{"formula": "Sc2Co3Al", "sg": "P63/mmc", "case": "(20-23) surface", "xc": "r²SCAN", "surface energy σ [J/m²]": 1.95}
{"formula": "HgZn₂Si₃As₆", "sg": "Fdd2, #43", "xc": "a fit to the RPA's screening (on r2SCAN's bands)", "range-separation parameter [Å⁻¹]": 1.20}
{"formula": "zinc-blende silver iodide", "xc": "r2SCAN+rVV10", "V/N [A^3/atom]": 34.6, "experiment": "volume 34.31 Å³/atom (diffraction)"}
{"formula": "GaSn₃I₅Cl₄ (0001)", "sg": "P3̄, #147", "xc": "r²SCAN", "remark": "about 1.5 eV less on a face of like energy", "semilocal IP [eV]": 7.71, "electron affinity χ from a semilocal functional [eV]": 5.35}